First-principles data

When lead incorporated on the lutetium sublattice (PbLu) in A-type lutetium sesquioxide (P3̄m1, no. 164) (-1.5% biaxial strain in the (0001) plane, 1/12 doping) is calculated with PBE0 (remark: doubtful), the net spin magnetic moment per cell is 1 μ_B.

When Pb3SiGe4 (P-43m) is calculated with PBEsol, the enthalpy of formation is 0.25 eV atom⁻¹.

We ran PBE on Ti substituting for Zr in Hf2ZrC3 (P-3m1) (1 in 4) and found that its substitutional energy is 0.48 eV.

We ran PET-MAD-S 1.6 (machine-learned potential) on a nanosheet of PdTa₂S₆ (C2/m, no. 12) (1L) (remark: doubtful: it includes the strain energy of another functional's geometry) and found that its enthalpy of formation is -0.99 eV atom⁻¹.

When the (010) surface of SnGeO4 (P21/c) (9.3 Å film) is calculated with SevenNet-0+D3(BJ) (machine-learned potential), the specific surface energy is 1.22 J/m².

We ran PBE on a (112̄0)-oriented Ru₃LaSiSb surface (P6̄m2, no. 187) (film 8.6 angstroms in thickness) and found that its electronic DOS in a window of about ±0.2 eV centered on the Fermi energy is 1.068 states/eV per atom.

We ran PBEsol on the (110) surface of Ni2MgSn (Fm-3m) (12.9 Å film) and found that its mean distance to the closest neighbouring atom is 2.582 Å, its distance between the top and bottom atomic planes of the slab is 11.14 Å and its min. internuclear distance is 2.477 Å.

When CoNiGeSi (P21/m) is calculated with PBE, the electronic DOS in a window of about ±0.2 eV centered on the Fermi energy is 0.405 states/eV per atom.

When a (112̄0)-oriented AlB₂P₂Sb surface (P3m1, no. 156) (film 5.4 angstroms in thickness) is calculated with PBE, the vacuum work function is 4.81 eV.

When thenardite (Na2SO4) (Fddd) is calculated with HSE03, the computed band-gap energy is 6.74 eV.

When the (10-10) surface of ScNbInC (P63mc) (5.6 Å film) is calculated with PBEsol, the electronic DOS in a window of about ±0.2 eV centered on the Fermi energy is 0.822 states/eV per atom.

When a sheet of α-SnS (Pnma) (3 layers) is calculated with rVV10, the conduction band minimum below the vacuum level is 3.56 eV. In experiments on SnS (Pnma), the electron affinity is 3.65 eV (single crystal, 300 K, XPS and IPES).

We ran PBEsol on the (111) surface of NaTl-type LiZn (Fd-3m) (14.0 Å film) and found that its computed band-gap energy is 0.00 eV.

We ran PBEsol on Nb substituting for Sn in Cu2ZnSnS4 (I-4) (1 in 4) (remark: doubtful: the moment doesn't fit the electron count, so bands are partly filled on this k-mesh) and found that its computed largest energy gap near the Fermi level is 0.443 eV and its computed HOMO-LUMO energy gap ΔEHL is 0.000 eV.

When a nanosheet of Si₇C is calculated with PET-OMAD-S (machine-learned potential) (remark: doubtful: the cell and its end members may not have kept one structure), the formation energy with respect to pure C and Si sheets of the same structure is 157.9 meV per atom.

When a (100)-oriented ordered Zr₀.₅Ti₀.₅O₂ surface (Pmma, no. 51) (film 5.8 angstroms in thickness) is calculated with PBEsol, the specific surface energy is 0.84 J/m².

When a (111)-oriented cobalt metal surface (Fm3̄m, no. 225) (film 8.1 angstroms in thickness) is calculated with PBE, the specific surface energy is 2.06 J/m². When Co (Fm-3m) is measured, the mean surface energy is 2.282 J/m² (high temperature, near melting point).

When a (110)-oriented CrWSi₄ surface (C2/m, no. 12) (film 11.6 angstroms in thickness) is calculated with PBE (remark: doubtful), the electronic DOS in a window of about ±0.2 eV centered on the Fermi energy is 0.520 states/eV per atom.

We ran HSE06@PBE on a (112̄0)-oriented ordered Mg₀.₅Zn₀.₅Te surface (P3m1, no. 156) (film 6.7 angstroms in thickness) and found that its computed band-gap energy is 3.08 eV.

When a (100)-oriented FeCo surface (Cmmm, no. 65) (film 8.5 angstroms in thickness) is calculated with r²SCAN, the net spin moment is 2.43 Bohr magnetons per atom.

We ran PBE on the (101) surface of CsMn2P2 (I4/mmm) (3.7 Å film) and found that its mean distance to the closest neighbouring atom is 2.488 Å, its distance between the top and bottom atomic planes of the slab is 2.398 Å and its min. internuclear distance is 2.228 Å.

When Si6Ge5Sn (P1) is calculated with PBE, the a-axis lattice constant is 4.015 Å, the cell length b is 6.960 Å and the cell parameter along the c axis is 10.59 Å.

We ran HSE06 on bismuth incorporated on the selenium sublattice (BiSe) (next to 3 W) in MoWSe₂S₂ (P3m1, no. 156) (1 out of 8) and found that its computed largest energy gap near the Fermi level is 0.625 eV and its computed HOMO-LUMO energy gap ΔEHL is 0.000 eV. In experiments on MoWSe2S2 (alloy, P63/mmc), the optical gap is 1.74 eV (nanostructure, UV-Vis absorbance).

We ran LDA on a (001)-oriented B20 manganese silicide surface (film 9.0 angstroms in thickness) (remark: doubtful: it includes the strain energy of another functional's geometry) and found that its specific surface energy is 2.83 J/m².